Calculated properties

Formula	Space group	Case	Functional	Remark	Theoretical band gap [eV]	measured
potassium lead chloride	P21/c, No. 14	-	HSE06	it relaxed far from the starting structure	4.65	band gap = 4.79 eV (monoclinic)
spinel cadmium indium oxide	-	on the r2SCAN structure	QSGW with the vertex	-	3.75	-
TlPbI3	Cmcm	on the r2SCAN+rVV10 structure	CAM-B3LYP	-	5.24	band gap = 2.23 eV (powder, 295 K, diffuse reflectance)
Na2In2GeSe6	Cc, No. 9	on the r2SCAN+rVV10 structure	G₀W₀@PBE	-	2.74	band gap = 2.47 eV (monoclinic)
β-GeS2	P21/c	on the r2SCAN+rVV10 structure	LC-ωPBE	-	8.60	GeS2 (phase not stated): band gap = 3.4 eV
7M weberite calcium pyrotantalate	-	-	r²SCAN0	-	6.08	-
AuTeI	P21/c, No. 14	-	r²SCANh	-	1.60	optical gap = 0.9 eV (approximate value, spectral reflectance)
Ba2BiInS5	Cmc21, No. 36	on the r2SCAN+rVV10 structure	CAM-B3LYP	-	4.80	band gap = 1.55 eV (UV-vis-NIR optical absorption)
RbBiGeS4	P21/c, No. 14	on the r2SCAN+rVV10 structure	evGW0	-	3.12	RbBiGeS4 (monoclinic): band gap = 2.23 eV
bixbyite-type dithulium trisulfide	-	on the r2SCAN structure	r²SCANh	4f levels left out	3.22	Tm2S3 (cubic): band gap = 2.43 eV
CaV2O6	C2/m	on the r2SCAN structure	DD-RSH-CAM	-	6.41	-
CsBiGeS4	P21/c	on the r2SCAN+rVV10 structure	r²SCAN0	-	3.42	CsBiGeS4 (monoclinic): band gap = 2.28 eV
SrHI3O9	P21/c	-	r²SCANh	-	4.54	-
xenotime-type lutetium(III) phosphate	-	-	LAK	-	6.80	band gap = 8.3 eV
Pb3Bi(PO4)3	Cc, No. 9	on the r2SCAN structure	an optimally tuned hybrid with spin-orbit coupling	-	5.16	-
Cs2Ag2TiS4	P42/mcm, No. 132	on the r2SCAN+rVV10 structure	CAM-B3LYP	-	5.04	optical gap = 2.44 eV (at an unstated temperature, from optical measurements)
HgSb4S8	C2/c, No. 15	-	LAK	-	2.06	band gap = 1.6 eV (295 K, p-type)
dodecacalcium hepta-aluminate	I-4, No. 82	on the r2SCAN structure	HISS	-	3.78	Ca12Al14O33 (C12A7, I-43d): band gap = 7.0 eV
nickel monoxide	Fm-3m, No. 225	-	revTPSS	-	1.39	band gap = 4.0 eV (rock-salt, approximate, gap for the d states)
BaLa2ZnO5	I4/mcm	-	HSE06	-	4.67	optical gap = 4.7 eV (roughly, from a Tauc plot for an indirect gap, at an unstated temperature, by diffuse reflectance, on a powder)
Dy4GaSbS9	Aea2, No. 41	-	r²SCANh	4f levels left out	3.19	band gap = 2.58 eV (orthorhombic)
skutterudite cobalt triarsenide	-	-	PBE+D3	-	0.00	band gap = 0.18 eV (skutterudite, polycrystal, hot-pressed, thermal gap from resistivity)
CuNb3O8	P21/c	-	BLYP	-	0.83	band gap = 1.3 eV (300 K)
tin niobate	C2/c, No. 15	on the r2SCAN structure	HISS	-	2.81	optical gap = 2.33 eV (roughly, with about 2.45 eV in most powders from a flux, at an unstated temperature, by diffuse reflectance)